{"formula": "ordered Mg0.25Zn0.75O", "sg": "P3m1", "case": "(0001)-plane biaxial strain: -1.2%", "xc": "PBEsol", "lattice strain Δd/d_0 of the (0001) planes [%]": 1.241}
{"formula": "CoPt3Si4", "sg": "P21/m", "case": "+3% biaxial strain parallel to (010), zero out-of-plane strain", "xc": "LDA", "electronic DOS in a window of about ±0.4 eV centered on the Fermi energy [states/eV per atom]": 0.281, "E_strain [meV/atom]": 33.27, "mean in-plane normal stress in the tension-positive convention [GPa]": 11.68}
{"formula": "tantalum pentoxide", "sg": "Pbam", "xc": "PBE", "mean atomic volume [Å3/atom]": 17.9, "measured": "Ta2O5 (Pmmm): volume 12.73 Å³/atom (diffraction)"}
{"formula": "MoReSe4", "case": "sheet, on the lattice of MoReS4", "xc": "PBE", "electronic DOS in a window of about ±0.2 eV centered on the Fermi energy [states/eV per atom]": 0.397}